First-principles data

| crystal | symmetry | system | theory | remark | result | experiment |
|---|---|---|---|---|---|---|
| VCo3N | Pm-3m | +0.5% biaxial strain in the (001) plane | DFT (PBE) | - | ρ 7.562 g/cm3; mean nearest-neighbor separation 2.032 angstrom; shortest center-to-vertex distance in the N coordination polyhedron 1.869 angstrom; longest center-to-vertex distance in the N coordination polyhedron 1.884 angstrom; lattice strain Δd/d0 of the (001) planes -0.319 % | - |
| ZrGe₃Si₂N₈ | C2 | - | DFT (PBEsol) | - | ρ 5.053 g/cm3; mean nearest-neighbor separation 1.782 angstrom; lattice parameter a 9.662 angstrom; unit cell dimension b 6.686 angstrom; c-axis lattice parameter 6.604 angstrom; β (conventional cell) 132.7 degrees | - |
| Li2SeO4 | Cmcm | - | DFT (PBEsol) | - | ρ 3.427 g/cm3; mean nearest-neighbor separation 1.761 angstrom; lattice parameter a 5.716 angstrom; unit cell dimension b 8.552 angstrom; c-axis lattice parameter 6.220 angstrom | - |
| HfZrO₄ | Cmmm | - | DFT (PBEsol) | - | ρ 7.335 g/cm3; mean nearest-neighbor separation 2.089 angstrom; lattice parameter a 6.837 angstrom; unit cell dimension b 6.854 angstrom; c-axis lattice parameter 3.224 angstrom; min. NN distance for Zr 2.091 angstrom | - |
| InAlO3 | P63/mmc | - | DFT-LDA | - | ρ 5.908 g/cm3; mean nearest-neighbor separation 1.925 angstrom; lattice parameter a 3.230 angstrom; c-axis lattice parameter 11.81 angstrom; mean Al-site bond distance (CN = 5) 1.867 angstrom | - |
| GaAs | R3̄m | - | DFT (PBEsol) | - | ρ 5.222 g/cm3; mean nearest-neighbor separation 2.454 angstrom; lattice parameter a 4.004 angstrom; c-axis lattice parameter 19.88 angstrom; mean As-site bond distance (CN = 4) 2.462 angstrom | GaAs (F-43m): density 5.3169 g/cm³ (single crystal, 298 K) |
| BaSrCuO₃ | Imm2 | - | DFT (PBE) | - | ρ 5.674 g/cm3; mean nearest-neighbor separation 2.182 angstrom | - |
| YScSn | I4/mmm | - | DFT (PBE) | - | ρ 5.237 g/cm3; mean nearest-neighbor separation 3.106 angstrom; lattice parameter a 4.448 angstrom; c-axis lattice parameter 16.20 angstrom; mean Sn-site bond distance (CN = 9) 3.149 angstrom | - |
| HgZnS2 | R-3m | - | DFT (PBE) | - | ρ 7.167 g/cm3; mean nearest-neighbor separation 2.625 angstrom; lattice parameter a 3.764 angstrom; c-axis lattice parameter 18.70 angstrom; mean Hg-site bond distance (CN = 6) 2.784 angstrom | - |
| ZrNb3O8 | C222 | - | DFT (PBEsol) | - | ρ 5.647 g/cm3; mean nearest-neighbor separation 2.008 angstrom; lattice parameter a 5.706 angstrom; unit cell dimension b 8.987 angstrom; c-axis lattice parameter 5.710 angstrom; mean Nb-site bond distance (CN = 6) 2.046 angstrom | - |
| SrMn₂Sb₂ | P3̄m1 | - | DFT (PBEsol) | not the ground state | ρ 5.961 g/cm3; mean nearest-neighbor separation 2.729 angstrom; c-axis lattice parameter 7.902 angstrom; mean Sb-site bond distance (CN = 4) 2.619 angstrom | a = 4.589, c = 7.753 Å (trigonal CaAl2Si2-type, 300 K, hexagonal setting, powder XRD) |
| TiNbC₂ | R3̄m | - | DFT (PBE) | - | ρ 6.373 g/cm3; mean nearest-neighbor separation 2.198 angstrom; lattice parameter a 3.122 angstrom; c-axis lattice parameter 15.26 angstrom; mean Ti-site bond distance (CN = 6) 2.190 angstrom | - |
| Ge₂As₂Te₅ | P3m1 | - | rVV10 | - | ρ 5.890 g/cm3; mean nearest-neighbor separation 2.900 angstrom; lattice parameter a 4.219 angstrom; c-axis lattice parameter 34.13 angstrom | Ge2As2Te5 (trigonal, P-3m1): density 6.3 g/cm³ (X-ray density) |
| LaAgAl₃ | I4mm | - | DFT (PBE) | - | ρ 5.110 g/cm3; mean nearest-neighbor separation 2.715 angstrom; lattice parameter a 4.373 angstrom; c-axis lattice parameter 11.14 angstrom; mean Ag-site bond distance (CN = 5) 2.594 angstrom | - |
| InTe | P6̄m2 | P = 1.5 GPa | PBE+D3(BJ) | - | ρ 6.034 g/cm3; mean nearest-neighbor separation 2.798 angstrom; min. NN distance for In 2.758 angstrom | InTe (tetragonal, I4/mcm) at ambient pressure: density 6.29 g/cm³ |
| cotunnite-type ZrO₂ | Pnma | - | DFT (PBEsol) | - | ρ 6.858 g/cm3; mean nearest-neighbor separation 2.144 angstrom; lattice parameter a 5.553 angstrom; unit cell dimension b 3.320 angstrom; c-axis lattice parameter 6.473 angstrom; average first-shell bond length around the O site 2.355 angstrom | ZrO2 (phase not stated): density 6.1 g/cm³ (ceramic, hot isostatically pressed) |
| Hg₂SSe | Pmc2₁ | - | DFT (PBEsol) | - | ρ 7.806 g/cm3; mean nearest-neighbor separation 2.580 angstrom | - |
| YLi₂B₂C | I4/mmm | - | DFT (PBE) | - | ρ 2.932 g/cm3; mean nearest-neighbor separation 1.941 angstrom; lattice parameter a 3.565 angstrom; c-axis lattice parameter 12.16 angstrom; mean Li-site bond distance (CN = 4) 2.390 angstrom | - |
| CoRuNi | P3m1 | - | DFT (PBEsol) | - | ρ 10.46 g/cm3; mean nearest-neighbor separation 2.484 angstrom; lattice parameter a 2.559 angstrom; c-axis lattice parameter 6.118 angstrom; mean Ru-site bond distance (CN = 12) 2.552 angstrom | - |
| Hf₂ZrVO₈ | Pmm2 | - | DFT (PBE) | - | ρ 7.946 g/cm3; mean nearest-neighbor separation 2.027 angstrom; lattice parameter a 3.543 angstrom; unit cell dimension b 3.546 angstrom; c-axis lattice parameter 10.43 angstrom; mean V-site bond distance (CN = 4) 1.982 angstrom | - |
| MnO | I4̄m2 | - | DFT-LDA | - | ρ 5.214 g/cm3; mean nearest-neighbor separation 1.947 angstrom; lattice parameter a 3.270 angstrom; c-axis lattice parameter 4.226 angstrom; mean Mn-site bond distance (CN = 4) 1.947 angstrom | MnO (rock salt, Fm-3m): density 5.365 g/cm³ (298 K, X-ray) |
| PbSiGe₂ | P1 | P1 ordering, 58% unlike pairs | r2SCAN meta-GGA | - | ρ 6.070 g/cm3; mean nearest-neighbor separation 2.483 angstrom; lattice parameter a 7.250 angstrom; unit cell dimension b 8.376 angstrom; c-axis lattice parameter 8.378 angstrom | - |
| NaBiHf₂O₆ | P4mm | - | r2SCAN meta-GGA | - | ρ 8.192 g/cm3; mean nearest-neighbor separation 2.098 angstrom; lattice parameter a 5.776 angstrom; c-axis lattice parameter 4.162 angstrom; mean Hf-site bond distance (CN = 6) 2.071 angstrom | - |
| La₂ScTl₉ | P3̄m1 | - | DFT (PBEsol) | - | ρ 11.31 g/cm3; mean nearest-neighbor separation 3.273 angstrom; lattice parameter a 6.697 angstrom; c-axis lattice parameter 8.172 angstrom; mean Tl-site bond distance (CN = 12) 3.345 angstrom | - |
| CO₂ | C2/c | - | DFT (PBEsol) | - | ρ 3.160 g/cm3; mean nearest-neighbor separation 1.373 angstrom; lattice parameter a 7.156 angstrom; unit cell dimension b 3.887 angstrom; c-axis lattice parameter 7.268 angstrom; β (conventional cell) 113.8 degrees | CO2 (dry ice, Pa-3): density 1560 kg/m³ |
| double perovskite Ba₂MgWO₆ | - | (001) biaxial strain, ε = +1.6% | DFT (PBEsol) | - | ρ 7.170 g/cm3; mean nearest-neighbor separation 2.134 angstrom; shortest center-to-vertex distance in the W coordination polyhedron 1.927 angstrom; longest center-to-vertex distance in the W coordination polyhedron 1.944 angstrom; lattice strain Δd/d0 of the (001) planes -1.216 % | - |
| KCu₄S₃ | P4/mmm | - | r2SCAN meta-GGA | - | ρ 4.682 g/cm3; mean nearest-neighbor separation 2.441 angstrom; lattice parameter a 3.852 angstrom; c-axis lattice parameter 9.307 angstrom; mean K-site bond distance (CN = 20) 3.583 angstrom | density 4.565 g/cm³ (tetragonal, X-ray density), a = 3.908, c = 9.28 Å (KCu4S3 type, single crystal, X-ray diffraction) |
| Sc₄InGaN₆ | Cm | - | DFT (PBEsol) | - | ρ 5.558 g/cm3; mean nearest-neighbor separation 2.195 angstrom; lattice parameter a 10.39 angstrom; unit cell dimension b 3.173 angstrom; c-axis lattice parameter 8.973 angstrom; β (conventional cell) 115.1 degrees | - |
| AlFeO₃ | R3c | - | r2SCAN meta-GGA | not the ground state | ρ 4.691 g/cm3; mean nearest-neighbor separation 1.889 angstrom; lattice parameter a 4.928 angstrom; c-axis lattice parameter 13.21 angstrom; mean Al-site bond distance (CN = 6) 1.917 angstrom | - |
| PbSrZr₂O₆ | P4/mmm | - | r2SCAN meta-GGA | - | ρ 6.645 g/cm3; mean nearest-neighbor separation 2.244 angstrom; lattice parameter a 4.152 angstrom; c-axis lattice parameter 8.309 angstrom; mean Pb-site bond distance (CN = 12) 2.959 angstrom | - |
| Cd₈S₅Se₃ | P3m1 | - | DFT (PBEsol) | - | ρ 5.207 g/cm3; mean nearest-neighbor separation 2.543 angstrom; lattice parameter a 4.179 angstrom; c-axis lattice parameter 27.33 angstrom; mean Cd-site bond distance (CN = 4) 2.561 angstrom | - |
| TaCo | P6̄m2 | - | DFT (PBEsol) | - | ρ 14.11 g/cm3; mean nearest-neighbor separation 2.617 angstrom; lattice parameter a 2.822 angstrom; c-axis lattice parameter 4.095 angstrom; mean Ta-site bond distance (CN = 6) 2.617 angstrom | - |